Calculated properties

With DFT-PBEsol, we obtain for potassium iodide (KI) (space group Fm-3m) (at 4 GPa) a modulus of rigidity (Hill average) of 8.65 GPa, an E_VRH of 23.67 GPa, a C11 of 75.55 GPa, a C12 of 7.24 GPa and a C44 of 1.64 GPa. Experiment gives KI (Fm-3m) at ambient pressure a shear modulus of 6.21 GPa and a Young's modulus of 14 GPa. Experiment gives KI (cubic, Fm-3m) at ambient pressure a C11 of 27.1 GPa (single crystal, 300 K), a C12 of 4.3 GPa (single crystal, 298 K) and a C44 of 3.64 GPa (single crystal, 300 K).
With DFT-PBE, we obtain for GaB2N2P (space group P3m1) (on the lattice of AlB2N2P) a theoretical smallest valence-to-conduction band gap at the same k-point of 1.219 eV.
Calculations on CaMg2P2 (space group P-3m1) with GW (G0W0@PBEsol) yield a theoretical bandgap of 2.28 eV.
Calculations on mercury difluoride (HgF2) (space group Fm-3m) (at 6 GPa) with DFT (LDA) yield a theoretical smallest valence-to-conduction band gap at the same k-point of 0.626 eV.
Calculations on boron nitride (BN) (space group P-6m2) (-3% biaxial strain in the (0001) plane) with DFT (LDA) yield an atomic volume of 7.9 Å³ per atom. Measurements on unstrained BN (F-43m) find a volume of 5.91 Å³/atom (diffraction).
With DFT-r2SCAN, we obtain for B2 MgY (space group Pm-3m) (+1.6% uniaxial strain along [110]) (remark: without LO-TO splitting) an ω_max(Γ) of 231 cm-1.
Calculations on yttrium dialuminide (YAl2) (space group Fd-3m) with DFT-PBEsol yield an electron-phonon coupling strength λ of 0.406 and a mean free path le of conduction electrons at 300 K of 6.204 nm.
Calculations on ordered Nb0.5Ta0.5W (space group P4/mmm) with DFT-PBEsol yield an atomic volume of 16.5 Å³ per atom.
With DFT-r2SCAN, we obtain for TiTaAg2 (space group P-6m2) a ħω_p (directional average) of 4.457 eV, a basal-plane Drude plasma energy ħω_p of 4.657 eV, an intraband plasma energy for polarisation parallel to the c axis of 4.025 eV, a directionally averaged resistivity–mean free path product of 11.77 10⁻¹⁶ Ω m², a bulk resistivity × MFP, basal plane of 10.78 10⁻¹⁶ Ω m² and a ρλ along the c-axis of 14.38 10⁻¹⁶ Ω m².
With PET-OMAD-S (machine-learned potential), we obtain for B1 tantalum(IV) carbide (at 2.5 GPa) a B0 of 318 GPa. Experimentally, TaC (rock salt, Fm-3m) at ambient pressure has a bulk modulus of 283 GPa (single crystal, from measured single-crystal elastic constants).
Calculations on antifluorite dilithium oxide with DFT-r2SCAN yield an atomic volume of 8.0 Å³ per atom. In experiments on it, the volume is 8.19 Å³/atom (diffraction).
With DFT-PBEsol, we obtain for white tin (elemental tin) a lowest zone-center optical phonon frequency (negative if imaginary) of 42.15 cm-1.
Calculations on CaCuO2 (space group P4/mmm) with PW91 yield a theoretical bandgap of 0.00 eV. In the lab, CaCuO2 (P4/mmm) shows a band gap of 1.5 eV.
With DFT-PBEsol, we obtain for BeZnSeTe (space group R3m) (+1% uniaxial strain along [0001]) a mean lateral strain ε_lat of -0.283 %.
Calculations on MgZnO2 (space group P-6m2) (-2% uniaxial strain along [1-100]) with rigid-ion Morse (force field) yield a lowest zone-center optical phonon frequency (negative if imaginary) of 216.5 cm-1.
Calculations on TaSiC2 (space group R-3m) with DFT-PBE (remark: doubtful: it includes the strain energy of another functional's geometry) yield an enthalpy of formation of 0.13 eV per atom.